Computed values

r2SCAN gives InAu3Sr2 (Fmmm) a mean Bader charge on strontium atoms of 1.43 e, a mean Bader charge on gold atoms of -0.95 e and a mean Bader charge on indium atoms of -0.03 e.

HSE06 gives C7H7CaNO6 (C2/c) a theoretical band gap E_g of 5.03 eV.

r²SCAN+U gives NiPbTl2O6 (C2) a Ni quadrupolar coupling magnitude of 32.0 MHz and a highest pure quadrupole resonance frequency of nickel of 16.0 MHz.

r²SCAN+rVV10 predicts that Sn2MnBaSe4 (Cmcm) has a formation enthalpy of -1.00 eV per atom.

r2SCAN gives Hf3GeB (Cmcm) a B 2p orbital occupancy per atom of 2.6 and a band center ε_2p − E_F of occupied B states of -2.24 eV.

r2SCAN predicts that Mn3ScGe2 (P63/mmc) has a stiffness coefficient c11 of 143 GPa, a stiffness coefficient c12 of 100 GPa, a stiffness coefficient c13 of 43.3 GPa, a stiffness coefficient c33 of 130 GPa and a stiffness coefficient c44 of 32.3 GPa.

HSE06 predicts that WV2SnO8 (Cmmm) has a magnitude of the largest V magnetic moment within atomic spheres of 1.53 μB.

r2SCAN predicts that BiH3S3O12 (P63) has a H quadrupolar coupling magnitude of 0.212 MHz, a highest pure quadrupole resonance frequency of hydrogen of 0.167 MHz, a principal component of the electric field gradient at the sulfur site of 4.44 ×10²¹ V/m², an EFG asymmetry parameter η at the S site of 0.50, a S quadrupolar coupling magnitude of 7.46 MHz and a highest pure quadrupole resonance frequency of sulfur of 3.88 MHz.

r²SCAN+rVV10 predicts that SnAu2ZnTe4 (I-42m) has a mean atomic volume of 31.0 Å3/atom.

r2SCAN predicts that In5AuY6 (Cmmm) has an ε_2^inter(3 eV) of 12 and an ε_2^inter(5 eV) of 5.9.

HSE06 gives MgGa2Se4 (magnesium gallium selenide) (I-42m) a theoretical band gap E_g of 2.21 eV. In the lab, MgGa2Se4 (defect chalcopyrite-like, tetragonal, I-4) shows a band gap of 2.96 eV (powder, 300 K, UV-Vis-NIR diffuse reflectance).

r²SCAN+rVV10 gives SnPb4PoS4 (R3m) a formation energy relative to the convex hull of 37 meV atom⁻¹, an atomisation energy per atom of 3.60 eV per atom, a density of 7.73 g/cm³ and an E_form (SOC) of -0.435 eV per atom.